1. tetragonal Al₅Sb₃As₂ (space group I-4m2): GGA-PBEsol atomic volume 26.7 Å3/atom
2. trigonal SnGe₆Pb (space group P3m1): GGA-PBE atomic volume 27.9 Å3/atom
3. RuCo2NiSi8 (space group R3m): GGA-PBE atomic volume 13.5 Å3/atom
4. tetragonal NiY₂O₄ (space group I4/mmm): GGA-PBEsol (remark: doubtful) atomic volume 11.5 Å3/atom
5. TaInSe2 (space group P-6m2): GGA-PBE atomic volume 25.0 Å3/atom
6. orthorhombic TaCuAl (space group Amm2), at a pressure of 4 GPa: r²SCAN atomic volume 14.1 Å3/atom
7. PdAgCu2 (space group P4/mmm): GGA-PBE atomic volume 14.2 Å3/atom
8. tetragonal SrPdZnGe₂ (space group I-4m2), -1.5% strain applied along the [100] axis: GGA-PBE atomic volume 20.2 Å3/atom
9. cubic K₂PbClF₆ (space group Fm-3m): GGA-PBEsol atomic volume 21.2 Å3/atom
10. InAl3P4 (space group Pm), at 0.5 GPa: GFN1-xTB (tight binding) atomic volume 22.5 Å3/atom
11. tetragonal LuNi₂B₂C (space group I4/mmm), +3.6% equibiaxial strain in (110): PET-OMAD-S (machine-learned potential) atomic volume 10.8 Å3/atom
12. fcc Cu, +1% strain applied along the [111] axis: EAM (force field) atomic volume 11.9 Å3/atom [experiment: unstrained Cu (Fm-3m): volume = 11.49 Å³/atom (180 K, diffraction)]
13. orthorhombic Hf₃ZrO₈ (space group Amm2): GGA-PBE atomic volume 11.4 Å3/atom
14. wurtzite BN: r2SCAN+D3(BJ) atomic volume 5.9 Å3/atom [experiment: BN (F-43m): volume = 5.91 Å³/atom (diffraction)]
15. rhombohedral GeSb₂S₄ (space group R3m): r2SCAN+rVV10 atomic volume 23.3 Å3/atom
16. WC-type HfN: GGA-PBE atomic volume 12.0 Å3/atom [experiment: HfN (Fm-3m): volume = 11.53 Å³/atom (diffraction)]
17. orthorhombic SnGeSe₂ (space group Pmn2₁): DFT-LDA atomic volume 23.2 Å3/atom
18. monoclinic TiSiO₄ (space group P2), at a pressure of 5 GPa: MACE-MPA-0 (machine-learned potential) atomic volume 14.5 Å3/atom
19. tetragonal NaSn₂ (space group I4/mmm): r²SCAN atomic volume 27.7 Å3/atom [experiment: NaSn2 (C2/m): volume = 28.91 Å³/atom (150 K, diffraction)]
20. tetragonal TiTaRu₂ (space group P4/mmm): GGA-PBEsol atomic volume 14.8 Å3/atom
21. HfO2 (space group P42/nmc), +1.5% uniaxial strain along [100]: PET-OMAD-S (machine-learned potential) atomic volume 10.9 Å3/atom [experiment: unstrained HfO2 (P21/c): volume = 11.53 Å³/atom (diffraction)]
22. orthorhombic TaNbAsP (space group Imm2), at a pressure of 2.5 GPa: MACE-MPA-0 (machine-learned potential) atomic volume 16.3 Å3/atom
23. rhombohedral PbSnPBi (space group R3m): AM05 atomic volume 33.7 Å3/atom
24. trigonal GaB₅N₄As₂ (space group P3m1), at a pressure of 2 GPa: GFN1-xTB (tight binding) atomic volume 10.5 Å3/atom